{"formula": "TiRe", "sg": "Cmmm", "xc": "PET-OMAD-S (machine-learned potential)", "volume [Å³ per atom]": 14.8, "observed": "TiRe (Pm-3m): volume 14.95 Å³/atom (diffraction)"}
{"formula": "rock-salt BaS", "sg": "Fm-3m", "xc": "PBEsol+D3(BJ)", "volume [Å³ per atom]": 30.6, "observed": "volume 32.58 Å³/atom (diffraction)"}
{"formula": "Sr2Bi", "sg": "I4/mmm", "xc": "PET-OMat-S (machine-learned potential)", "volume [Å³ per atom]": 40.2, "observed": "volume 36.98 Å³/atom (diffraction)"}
{"formula": "Zn2SiGeP4", "sg": "I-4", "xc": "MACE-MPA-0 (machine-learned potential)", "volume [Å³ per atom]": 20.0}